1. AlWTiHf<sub>2</sub>N<sub>5</sub> in Imm2: PBEsol volume 10.1 A^3/atom
2. AlB2-type CrB<sub>2</sub>, +1.5% (0001) biaxial strain: PBEsol (remark: without LO-TO splitting) ω<sub>max</sub>(Γ) 899 cm⁻¹
3. CrWP<sub>8</sub> in C2: HSE06 theoretical energy band gap 0.00 eV
4. XeF4 in I4/m, +1.5% shear strain between [001] and [110]: rVV10 strain energy E<sub>s</sub> 0.057 meV per atom, shear stress 0.078 GPa
5. HfZr<sub>2</sub>PtAu<sub>2</sub>Al<sub>3</sub> in Amm2: SevenNet-0 (machine-learned potential) softest optical mode frequency at q = 0 (negative if unstable) 58.76 cm⁻¹
6. In2GaAlN4 in Amm2: r²SCAN-L volume 13.2 A^3/atom
7. C<sub>10</sub>H<sub>6</sub>Cl<sub>2</sub>N<sub>2</sub>S<sub>2</sub> in P-1, at 4 GPa: SCAN+rVV10 directional harmonic mean hole mass ⟨1/m<sub>h</sub>*⟩⁻¹ 3.196 m_e
8. FeTl<sub>12</sub> in Im-3: mBEEF magnetic moment per atom 0.21 μ_B/atom
9. PtVSe₂Te₂ in P3̄m1, No. 164, lattice parameters set to TaPtSe₂Te₂ values: rVV10 elastic stiffness constant C<sub>13</sub> 21.84 GPa, elastic stiffness constant C<sub>33</sub> 17.52 GPa, elastic stiffness constant C<sub>44</sub> 11.09 GPa, largest on-site spin moment 1.407 μB, VRH Poisson's ratio 0.307
10. Mn6GaGe in P4/mmm: PBEsol (remark: not the ground state; without LO-TO splitting) ω<sub>max</sub>(Γ) 310 cm⁻¹
11. MoWCo4Ni2 in Cmmm, +2.4% biaxial strain in the (010) plane: r²SCAN+rVV10 near-Fermi-level density of states (DOS, window half-width ≈ 0.2 eV) 1.101 states/eV per atom, strain energy E<sub>s</sub> 13.48 meV per atom, ⟨σ<sub>∥</sub>⟩ (tension positive) 7.289 GPa
12. Nb<sub>8</sub>Ga in I4/mmm: rMS-RPBEl (remark: doubtful: it includes the strain energy of another functional's geometry) enthalpy of formation -0.08 eV atom⁻¹
13. Fe<sub>2</sub>Sn in P-3m1: PET-OMat-S (machine-learned potential) Hill shear modulus 31.65 GPa, Young's modulus (Voigt–Reuss–Hill average) 85.06 GPa, elastic stiffness constant C<sub>11</sub> 152.2 GPa, elastic stiffness constant C<sub>12</sub> 57.46 GPa, elastic stiffness constant C<sub>13</sub> 52.77 GPa, elastic stiffness constant C<sub>33</sub> 189.1 GPa
14. MgCu2SnS4 in I-42m: PBEsol0 theoretical smallest valence-to-conduction band gap at the same k-point 2.107 eV; vs experiment: band gap = 1.6 eV
15. Fe<sub>11</sub>Si in Cmmm, at 9 GPa: PBEsol volume 10.4 A^3/atom
16. Pd2NiSn in P4/nmm: LDA near-Fermi-level density of states (DOS, window half-width ≈ 0.2 eV) 0.425 states/eV per atom
17. TaNiPt in C2/m, +3% biaxial strain in (001), no Poisson relaxation: r²SCAN ⟨d<sub>NN</sub>⟩ 2.597 Å, minimum first-shell coordination distance d<sub>min</sub> of Ta 2.522 Å, longest Ta–X distance (X = first-shell neighbor) 2.906 Å
18. B<sub>5</sub>H<sub>9</sub> in I4mm: rev-vdW-DF2 (remark: doubtful) directional harmonic mean hole mass ⟨1/m<sub>h</sub>*⟩⁻¹ 2.198 m_e
19. AgAuPbO<sub>2</sub> in C2/c: r²SCAN v<sub>t</sub> (polycrystal) 1.235 km s⁻¹, Θ<sub>D</sub> (elastic) 158.4 K
20. NpCl<sub>3</sub> in P6<sub>3</sub>/m, +1.5% axial strain in the [0001] direction: HSE06 largest on-site spin moment 3.950 μB
21. Ba<sub>4</sub>PdCuZn<sub>2</sub> in P-6m2: HSE03 near-Fermi-level density of states (DOS, window half-width ≈ 0.2 eV) 0.950 states/eV per atom
22. Al<sub>2</sub>TiO<sub>5</sub> in Pnnm, at 20 GPa: DD-PBE0 theoretical energy band gap 6.80 eV
23. CsRbOsO<sub>4</sub> in C2: HSE06 ρ 4.030 g/cm3, ⟨d<sub>NN</sub>⟩ 2.111 Å, unit-cell parameter a 9.524 Å, b lattice parameter 25.76 Å, unit-cell parameter c 6.700 Å, conventional-cell β 134.7 deg
24. MnTe<sub>2</sub> in R-3m, -1.6% (0001) biaxial strain: r²SCAN+rVV10 volume 26.3 A^3/atom; vs experiment: unstrained MnTe2 (Pa-3): volume = 27.89 Å³/atom (diffraction)